At the AM05 level, K2In3 (I4/mmm) (remark: doubtful: it includes the strain energy of another functional's geometry) shows a formation energy of -0.12 eV per atom.
At the r²SCAN level, Ti2Al intermetallic (Cmcm) shows a formation energy of -0.33 eV per atom.
According to HISS, α-PbO (P4/nmm) (+2.25% shear strain between [100] and [001]) has a calculated smallest direct gap of 3.714 eV and a hole mass (harmonic mean over directions) of 2.488 m_e. When unstrained PbO (P4/nmm) is measured, the smallest direct gap is 2.84 eV (300 K, optical absorption).
At the r²SCAN level, pseudowollastonite-type strontium metasilicate (uniaxial strain ε = +1.2% along [010]) (remark: doubtful) shows a hole mass (harmonic mean over directions) of 4.553 m_e.